Calculated properties

crystal; symmetry; system; method; remark; calculated band gap [eV]; measured
trigonal IrNiCoCu; P3m1, trigonal; -; revTPSS; -; 0.00; -
cubic MgAuSb; F-43m, cubic; -1% biaxial strain in the (001) plane; r²SCAN+D3(BJ); -; 0.00; -
chalcopyrite ZnSiAs2; -; -3.6% biaxial strain in the (110) plane; GLLB-SC; -; 1.21; unstrained ZnSiAs2 (I-42d): band gap 1.7 eV
trigonal TeAsI; P3m1, trigonal; -; HSE06+D3; -; 1.49; -
trigonal ScSnIO6; P312, trigonal; -; HSE06; -; 2.20; -
GeSSe; P63mc; -; LDA; -; 0.00; -
monoclinic HfZrTaS6; Cm, monoclinic; -; HISS; -; 0.00; -
WMoAs2Br2; P3m1; +2% biaxial strain in the (0001) plane, other dimensions held; evGW0@PBEsol; -; 0.89; -
monoclinic Bi2SSe2; C2/m, monoclinic; at 0.5 GPa; HSE06+D3(BJ); -; 1.50; -
tetragonal PdCo2Ge2; P4/mbm, tetragonal; -; vdW-DF-cx; -; 0.00; -
orthorhombic IrCo5Ag2; Amm2, orthorhombic; -1% uniaxial strain along [001]; HSE06; -; 0.00; -
Al3GaP4S12Se4; P1; +0.5% biaxial strain in the (001) plane; HSE06; -; 3.12; -
Fe3GaCd2; P4/mmm; -; HSE06; -; 0.00; -
triclinic InAl2B2As5; P1, triclinic; Cm order with 37% unlike pairs; MN15; -; 2.32; -
AlB2-type HfB2; P6/mmm, hexagonal; +1% uniaxial strain along [1-100]; PBEsol; -; 0.00; unstrained HfB2 (P6/mmm): band gap 0 eV (a metal, no gap)
Tl-2212 (Ba2CaCu2Tl2O8); -; at 12 GPa; r²SCAN+rVV10; -; 0.00; -
ScCo2; Fd-3m; -; PBEsol; -; 0.00; band gap 0 eV (MgCu2 type, a metal, no gap)
orthorhombic Ir3CuZn4; Fmmm, orthorhombic; -; r2SCAN; -; 0.00; -
monoclinic In4Ga4SeSTe6; Pm, monoclinic; -; PBEsol; -; 0.00; -
HfV5; P2/m; on the lattice of TiV5; HSE12s; doubtful: it relaxed to a cell whose proportions differ from the given one's by over 8%; 0.00; -
VAlO3; P63/mmc; spins up-up-down-down; HSE06; doubtful; 2.97; -
trigonal CsLiZrF6; P312, trigonal; +3% biaxial strain in the (0001) plane; revTPSS; -; 7.18; -
rhombohedral Hf4Mo; R-3m, rhombohedral; -; r2SCAN; -; 0.00; -
GeSn2Zn3O6; P4mm; at 2 GPa; rev-vdW-DF2; -; 1.57; -
spinel ZnGa2O4; -; +1.6% uniaxial strain along [001]; RS-DDH; -; 4.88; -
Mg2Cd2SSe2Te; Amm2; -; OFR2; -; 1.25; -
monoclinic MnTi2S4; C2/m, monoclinic; at 2 GPa; PBEsol; -; 0.00; -
orthorhombic Ag2GeSiTe4; Aem2, orthorhombic; -; HSEsol; -; 0.70; -
Ti2Ni4AlGa; P4/mmm; -; HSEsol; doubtful: it relaxed to a cell whose proportions differ from the given one's by over 8%; 0.00; -
tetragonal CO2; P42/mnm, tetragonal; started as P42/mnm; GW (G0W0 from r²SCAN); -; 10.70; -
monoclinic TeSe3O8; Pm, monoclinic; +2% uniaxial strain along [010], other dimensions held; rev-vdW-DF2; -; 3.14; -
MnP2Se2; P-3m1; -; vdW-DF-cx; -; 0.00; -